Simulation summary

At the PW91+SOC level, α-Sn (+2% uniaxial strain along [111]) shows a computed band gap E_g of 0.00 eV. In experiments on unstrained Sn (α, Fd-3m), the band gap is 0.0 eV (0 K).
According to PBEsol, low quartz (SiO2) (+1% biaxial strain in the (0001) plane) has a computed band gap E_g of 5.65 eV. In experiments on SiO2 (P3221), the optical gap is 8.5 eV (the onset of absorption, not the exciton's peak, at 80 K, by optical absorption, on a single crystal).
According to GLLB-SC, TlBiS2 (R-3m) has a computed band gap E_g of 0.90 eV. Measurements on it find a band gap of 0.4 eV.
At the GW (G₀W₀@PBE) level, rock-salt NaBr shows a computed band gap E_g of 6.58 eV. Experimentally, it has a band gap of 7.5 eV (rock-salt, approximate).
At the PW91 level, SnSi3 (P-4m2) (-2.4% uniaxial strain along [100]) shows a computed band gap E_g of 0.00 eV.
According to MS2, ZrNiGe (F-43m) (on the lattice of TiNiGe) has a computed band gap E_g of 0.87 eV.
According to HSE06, cubic antiperovskite K3OI has a computed band gap E_g of 2.34 eV.
At the rSCAN level, sphalerite-type CdTe shows a computed band gap E_g of 1.20 eV. In experiments on CdTe (F-43m), the band gap is 1.44 eV (β, 300 K).
At the PBEsol+D3(BJ) level, CaMg2Sb2 (P-3m1) shows a computed band gap E_g of 0.62 eV.
At the r2SCAN level, zinc-blende AlAs (F-43m) shows a computed band gap E_g of 1.82 eV. When it is measured, the band gap is 2.16 eV (cubic, indirect).
According to GW (G₀W₀@PBEsol), HfPdSi (F-43m) has a computed band gap E_g of 1.02 eV.
According to PBEsol, alpha-Li2O (+2.4% biaxial strain in the (111) plane, other dimensions held) has a computed band gap E_g of 4.73 eV. In experiments on unstrained Li2O (Fm-3m), the band gap is 8.0 eV.
At the PBE level, zinc-blende ZnSe (+2% uniaxial strain along [001]) shows a computed band gap E_g of 1.02 eV. When unstrained ZnSe (F-43m) is measured, the band gap is 2.8 eV (0 K).
At the PBEsol level, BeCdZnTe3 (P3m1) shows a computed band gap E_g of 1.15 eV.
At the r2SCAN level, Au2InSn (P-6m2) shows a computed band gap E_g of 0.00 eV.
According to GLLB-SC, InAl2BN4 (P-42m) (-2% uniaxial strain along [001]) has a computed band gap E_g of 3.33 eV.
According to GW (G₀W₀@PBE), fluorite CdF2 (Fm-3m) (at 6 GPa) has a computed band gap E_g of 5.66 eV. Measurements on CdF2 (Fm-3m) at ambient pressure find a band gap of 8.0 eV (approximate value).
According to HSE06@PBE, NaCl-type SrS (+1% uniaxial strain along [001]) has a computed band gap E_g of 3.48 eV. As measured, unstrained SrS (Fm-3m) has a band gap of 4.1 eV (298 K).
At the PBEsol level, O3-NaCoO2 (-0.5% biaxial strain in the (0001) plane) shows a computed band gap E_g of 0.85 eV.
At the PBE0 level, Al3P2As (P3m1) shows a computed band gap E_g of 2.75 eV.
At the PBE+D2 level, cubic diamond (C) (-0.8% uniaxial strain along [001]) shows a computed band gap E_g of 3.94 eV. Experiment gives C (diamond, Fd-3m) a band gap of 5.47 eV (undoped).
At the PBEsol level, rutile MgF2 (P42/mnm) shows a computed band gap E_g of 6.88 eV. Experiment gives it an optical gap of 11.8 eV (single crystal, approximate one-photon absorption edge).
At the GW (G₀W₀@PBE) level, GaBP2 (P3m1) (at 3 GPa) shows a computed band gap E_g of 0.91 eV.
According to PBEsol, WMoBSi (P3m1) (on the lattice of WMoCSi) has a computed band gap E_g of 0.00 eV.